First-principles data

V2MoCu (Fm-3m) was studied in vdW-DF2, where its electronic DOS in a window of about ±0.2 eV centered on the Fermi energy equals 1.372 states/eV per atom.
SiGe5Sb8 (Cc) was studied in vdW-DF2 (remark: doubtful: it includes the strain energy of another functional's geometry), where its formation energy from the elements equals 0.27 eV/atom.
Within PET-OMat-S (machine-learned potential), NbCoPdSi2 (I-4m2) is found to have a formation energy from the elements of -0.46 eV/atom.
Within BLYP, Rb2NaRhH6 (P-3m1) is found to have a static dielectric constant ε_0 of 6.6.
Zr2N2Se (P63/mmc) was studied in hybrid DFT (HSE06), where its lattice parameter a equals 3.638 Å, its length of lattice vector c equals 13.20 Å, its crystal density equals 6.353 g/cc, its nearest-neighbor distance averaged over all atoms equals 2.295 Å, its minimum first-shell coordination distance d_min of Zr equals 2.143 Å and its largest Zr–ligand distance in the first coordination shell equals 2.163 Å. In experiments on it, a = 3.64, c = 13.164 Å.
Within DFT-LDA, AsSAt (P21/m) is found to have a bulk modulus K of 23 GPa.
PdRuF6 (R-3) was studied in AM05 (remark: doubtful: a missing or small moment may come from starting with too little spin, or none), where its magnetization M equals 0.19 μB per atom.
Within PET-OMAD-S (machine-learned potential), D022 VNi3 (I4/mmm) (-0.75% biaxial strain in the (001) plane) is found to have a lowest zone-center optical phonon frequency (negative if imaginary) of 210.9 cm^-1.
Within DFT (PBEsol), NbB (P21/m) is found to have an average volume per atom of 11.2 Å³ per atom. Measurements on NbB (Cmcm) find a volume of 11.39 Å³/atom (diffraction).
MnFe3Au2C2 (Pm) was studied in rev-vdW-DF2 (remark: doubtful: it includes the strain energy of another functional's geometry), where its formation energy referenced to the R-3m phases of Mn2AuC and Fe2AuC equals -3.765 meV per atom.
NaO8 (F222) was studied in hybrid DFT (HSE06) (remark: doubtful: it relaxed to a cell whose proportions differ from the given one's by over 8%), where its formation energy from the elements equals 0.13 eV/atom.
Within DFT (PBEsol), GaAlB2As4 (Amm2) (remark: without LO-TO splitting) is found to have a highest phonon wavenumber at q = 0 (without LO–TO splitting) of 605 cm^-1.